Within PBE, α-cesium chloride (-0.75% biaxial strain in the (111) plane) is found to have a strain energy per atom of 0.369 meV per atom and a mean in-plane stress σ_∥ (positive = tensile) of -0.157 GPa.
CdZnSSe in P3m1 (+0.75% biaxial strain in the (0001) plane) was studied in HSE06@PBE, where its computed lowest direct bandgap equals 1.671 eV. Experiment gives Cd0.5Zn0.5S0.5Se0.5 (wurtzite, P63mc) a band gap of 2.45 eV (film, 300 K, optical transmission).
Within HSE06@PBE, rock-salt LiCl in Fm-3m (+1.6% biaxial strain in the (110) plane) is found to have a computed electronic band gap of 7.65 eV. Experiment gives unstrained LiCl (rock salt, Fm-3m) a band gap of 9.4 eV (mostly low-temperature values).
the hafnium vanadium nitride Hf2VN3 in I4/mmm was studied in PBE, where its degree of spin polarisation around E_F equals 23.44 % and its highest spin moment of any atom equals 1.228 μ_B.
MnFe2CoNi8 in Pmm2 (+2.4% uniaxial strain along [010]) was studied in MEAM (force field), where its cell volume per atom equals 11.3 A^3/atom.
Within PBEsol, tin dioxide in P3_221 is found to have a ΔE_f of -1.40 eV/atom. Measurements on SnO2 (tetragonal, P42/mnm) find a formation enthalpy of -580.7 kJ/mol (298 K).
β-silver aluminate (+1.2% biaxial strain in the (010) plane) was studied in PBEsol (remark: without LO-TO splitting), where its maximum zone-center phonon frequency (no LO-TO splitting) equals 838 1/cm. When unstrained AgAlO2 (3-layer polytype, R-3m) is measured, the highest zone-centre phonon is 711 cm⁻¹ (powder, Raman).
Ba2ZrPbO6 in P4/mmm (+2% uniaxial strain along [110]) was studied in vdW-DF2, where its strain energy per atom equals 3.647 meV per atom and its uniaxial tensile stress (negative in compression) equals 3.401 GPa.
Within PBE, Ga3PAs2 in Cm (Cm order with 50% unlike pairs) (remark: doubtful: it includes the strain energy of another functional's geometry) is found to have an energy relative to the Cm ordering with 44% unlike pairs of -1.513 meV per atom.
Al2NP in P3m1 (+1% biaxial strain in the (0001) plane) was studied in SevenNet-l3i5 (machine-learned potential) (remark: without LO-TO splitting), where its maximum zone-center phonon frequency (no LO-TO splitting) equals 619 1/cm.
Within LDA, B2 CoFe in Pm-3m (at 12 GPa) is found to have a cell volume per atom of 10.1 A^3/atom. Experiment gives CoFe (Pm-3m) at ambient pressure a volume of 11.66 Å³/atom (diffraction).
SnGeSi2O8 in P1 (+1.5% uniaxial strain along [001], other dimensions held) was studied in GLLB-SC (remark: doubtful), where its directionally averaged hole effective mass (harmonic mean) equals 3.343 m₀.
Within SevenNet-l3i5 (machine-learned potential), the potassium lead tin oxide K2PbSnO3 in C2 (+2% biaxial strain in the (001) plane) is found to have a strain energy per atom of 1.801 meV per atom and a mean in-plane stress σ_∥ (positive = tensile) of 0.615 GPa.
the scandium gallium aluminum nitride ScGaAl2N4 in Pm (+1.6% biaxial strain in the (001) plane) was studied in PBEsol, where its computed electronic band gap equals 2.79 eV.
α-aluminum (+2% biaxial strain in the (001) plane) was studied in MACE-MPA-0 (machine-learned potential), where its strain energy per atom equals 4.224 meV per atom and its mean in-plane stress σ_∥ (positive = tensile) equals 2.020 GPa.
SbGa4PAs4 in Cm was studied in HSE06@PBE, where its computed electronic band gap equals 0.61 eV.